| Formula | Symmetry | System | Functional | Remark | Calculated bandgap [eV] | lab value |
|---|---|---|---|---|---|---|
| (11-20)-oriented ZnHgBe2Te4 surface | P3m1 | 8.3 Å film | DFT-HSE06 | - | 2.5 | - |
| ZnTaTi2 | P4/mmm | - | PBEsol+DMFT | - | 0.0 | - |
| RuFe2Sc3Si3 | Amm2 | - | DFT-r2SCAN | doubtful: it relaxed to a cell whose proportions differ from the given one's by over 8% | 0.0 | - |
| La2InGe | Amm2 | (010) surface, 6.9 Å film | DFT-r2SCAN | - | 0.0 | - |
| AuSnAs | - | (11-20) film, about 8 Å thick (on the ordered crystal's own axes), with Hg for the outermost Au | DFT-HSE06 | - | 0.0 | - |
| (110)-oriented Pt2Nb surface | Immm | 6.8 Å film | r2SCAN+SOC | - | 0.0 | - |
| (11-20)-oriented BiCuSr surface | P-6m2 | 9.1 Å film | DFT-HSE06 | - | 0.4 | - |
| TaYN2O | Pmc2_1 | - | DFT-r2SCAN | - | 2.8 | TaYN2O (alloy, Pnma): band gap 2.1 eV (diffuse reflectance) |
| (101)-oriented Al3ZnCo2 surface | P4/mmm | 10.9 Å film | r2SCAN+rVV10 | - | 0.0 | - |
| (11-20)-oriented W2NbZrN4 surface | P-6m2 | 7.3 Å film | DFT-HSE06 | - | 0.0 | - |
| TlMoOI4 | C2 | 2D slab, 2 layers | DFT-r2SCAN | not the ground state | 0.6 | - |
| In5Ti2Zr | I4/mmm | - | DFT-HSE06 | - | 0.0 | - |
| (110)-oriented InAg2Mg surface | Fm-3m | 9.4 Å film | DFT-PBEsol | - | 0.0 | - |
| (010)-oriented In5Ge surface | Cmmm | 8.2 Å film | DFT-HSE06 | - | 0.0 | - |
| AlPtCa | - | (100)-oriented film, about 7 Å thick, with Ga for the outermost Al | DFT-PBEsol | - | 0.0 | - |
| PtFe3 | R-3m | - | DFT-r2SCAN | - | 0.0 | - |
| (100)-oriented ZnHgTe2 surface | Pna2_1 | 11.5 Å film | HISS | - | 1.9 | - |
| Al4OsFe | Pmc2_1 | - | rMGGAC | - | 0.0 | - |
| GaAl3Ca2B4O14 | R3 | - | DFT-HSE06 | - | 6.4 | - |
| (100)-oriented Ti2HfGe2 surface | P4/mbm | 10.4 Å film | DFT-PBEsol | - | 0.0 | - |
| Sn2Cu2InYS6 | C2 | - | DFT-r2SCAN | - | 1.0 | - |
| (100)-oriented CoNbP surface | Pnma | 6.1 Å film | r2SCAN+rVV10 | - | 0.0 | - |
| Ru3Ga2Al | Cmmm | (010) surface, 6.3 Å film | DFT-HSE06 | - | 0.0 | - |
| (010)-oriented CaH2PbO2Br2 surface | Cm | 9.7 Å film | r2SCAN+rVV10 | - | 3.4 | - |